Calculated properties

rev-vdW-DF2 run on trigonal IrTeBr (P3m1, no. 156), cell parameters taken from IrTeCl finished: lowest zone-center optical phonon frequency (negative if imaginary) = 121.9 cm-1
PBEsol run on monoclinic Ta5W (C2/m, no. 12) finished: lowest zone-center optical phonon frequency (negative if imaginary) = 106.5 cm-1
SevenNet-0 (machine-learned potential) run on tetragonal RuIrAu2 (I-4m2, no. 119) finished: lowest zone-center optical phonon frequency (negative if imaginary) = -80.68 cm-1
PBEsol run on orthorhombic Ga2Al2PAs3 (Fmm2, no. 42), biaxial ε∥ = -0.75%, (001) plane finished: lowest zone-center optical phonon frequency (negative if imaginary) = 85.06 cm-1
r²SCAN run on trigonal LiIrTe2 (P-3m1, no. 164) finished: lowest zone-center optical phonon frequency (negative if imaginary) = 146.9 cm-1
PBEsol run on rhombohedral In7PAs6 (R3m, no. 160), pressure: 4 GPa finished: lowest zone-center optical phonon frequency (negative if imaginary) = 23.62 cm-1
r²SCAN run on monoclinic MgTa2O6 (C2/m, no. 12) finished: lowest zone-center optical phonon frequency (negative if imaginary) = -105.3 cm-1, mean electronic dielectric constant ε∞ = 3.855, n∞ (orientational average) = 1.964 [experimental value: MgTa2O6 (P42/mnm): refractive index 2.07 (in the basal plane, direct focusing in a polarizing microscope)]
PET-OMat-S (machine-learned potential) run on monoclinic Zn3SiGe2P6 (C2, no. 5) finished: lowest zone-center optical phonon frequency (negative if imaginary) = 100.2 cm-1
PBEsol run on tetragonal Sb2O2Se (I4/mmm, no. 139) finished: lowest zone-center optical phonon frequency (negative if imaginary) = -50.35 cm-1
MACE-MPA-0 (machine-learned potential) run on tetragonal SrIrNiB2 (I-4m2, no. 119) finished: lowest zone-center optical phonon frequency (negative if imaginary) = 90.47 cm-1
r²SCAN run on cubic Ru2Si (Fm-3m, no. 225), pressure: 4 GPa finished: lowest zone-center optical phonon frequency (negative if imaginary) = 201.2 cm-1
HSE06 run on tetragonal Ba2CoZnN (P4/mmm, no. 123) finished: lowest zone-center optical phonon frequency (negative if imaginary) = 37.96 cm-1
r²SCAN run on orthorhombic MgCd2Se3 (Cmc2_1, no. 36), biaxial ε∥ = +1%, (001) plane finished: lowest zone-center optical phonon frequency (negative if imaginary) = 39.64 cm-1
r²SCAN run on tetragonal La2GeMoO8 (I-4, no. 82), biaxial ε∥ = +1.6%, (001) plane finished: lowest zone-center optical phonon frequency (negative if imaginary) = 87.85 cm-1, mean electronic dielectric constant ε∞ = 4.274, n∞ (orientational average) = 2.067, birefringence n∥ − n⊥ relative to the optic axis = -0.051
PET-OMAD-S (machine-learned potential) run on orthorhombic BaAg2AlS4 (I222, no. 23) finished: lowest zone-center optical phonon frequency (negative if imaginary) = 45.45 cm-1
MACE-MPA-0 (machine-learned potential) run on hexagonal Ag6InSn (P-6m2, no. 187) finished: lowest zone-center optical phonon frequency (negative if imaginary) = 54.29 cm-1
vdW-DF-cx run on trigonal MgTlO6I (P312, no. 149) finished: lowest zone-center optical phonon frequency (negative if imaginary) = 65.60 cm-1
HSE06 run on monoclinic CoInSi (P2_1/m, no. 11), biaxial ε∥ = +3%, (010) plane finished: lowest zone-center optical phonon frequency (negative if imaginary) = 105.5 cm-1
rev-vdW-DF2 run on hexagonal SrIr3Ga2 (P6/mmm, no. 191) finished: lowest zone-center optical phonon frequency (negative if imaginary) = -93.63 cm-1
PBEsol run on orthorhombic InGa2Sb3 (Pmm2, no. 25) finished: lowest zone-center optical phonon frequency (negative if imaginary) = 35.72 cm-1, mean κ_lat (T = 300 K) = 11.19 W/m·K, κl,avg (300 K, no isotope scattering) = 11.28 W/m·K
GFN1-xTB (tight binding) run on rhombohedral NbS2 (R-3m, no. 166), biaxial ε∥ = -1.5%, (0001) plane finished: lowest zone-center optical phonon frequency (negative if imaginary) = 170.9 cm-1
r²SCAN run on cubic NbCo4Al (F-43m, no. 216) finished: lowest zone-center optical phonon frequency (negative if imaginary) = 26.31 cm-1
PBEsol run on MAX-phase Nb2GaC, biaxial ε∥ = +2.4%, (11-20) plane finished: lowest zone-center optical phonon frequency (negative if imaginary) = 75.62 cm-1
MACE-MPA-0+D3(BJ) (machine-learned potential) run on tetragonal LiSr2AgO4 (P4/mmm, no. 123), +3% axial strain in the [001] direction finished: lowest zone-center optical phonon frequency (negative if imaginary) = 82.74 cm-1
HSE06+D3(BJ) run on monoclinic C2CuN2S2 (P2_1/c, no. 14) finished: lowest zone-center optical phonon frequency (negative if imaginary) = 27.27 cm-1
HSE06 run on tetragonal InBi (P4/nmm, no. 129), applied [100]–[001] shear of +0.75% finished: lowest zone-center optical phonon frequency (negative if imaginary) = 41.45 cm-1
PBEsol run on orthorhombic Ru7Ir (Fmm2, no. 42) finished: lowest zone-center optical phonon frequency (negative if imaginary) = 135.5 cm-1, electron-phonon interaction constant lambda = 0.416, electronic MFP λe (T = 300 K) = 8.390 nm
optB88-vdW run on cubic NiSn (P2_13, no. 198) finished: lowest zone-center optical phonon frequency (negative if imaginary) = 75.53 cm-1
r²SCAN run on tetragonal K4H3F (I4/mmm, no. 139), pressure: 6 GPa finished: lowest zone-center optical phonon frequency (negative if imaginary) = 70.23 cm-1, mean electronic dielectric constant ε∞ = 2.542, n∞ (orientational average) = 1.594, birefringence n∥ − n⊥ relative to the optic axis = -0.005
HSE06 run on Rb2NaP (P63/mmc), +0.75% biaxial strain in the (0001) plane finished: lowest zone-center optical phonon frequency (negative if imaginary) = 51.91 cm-1
rVV10 run on orthorhombic PbZnS2 (Pmn2_1, no. 31) finished: lowest zone-center optical phonon frequency (negative if imaginary) = 16.89 cm-1
PBEsol run on orthorhombic MgTiO3 (Pnma, no. 62), cell parameters taken from MgSiO3 finished: lowest zone-center optical phonon frequency (negative if imaginary) = -97.64 cm-1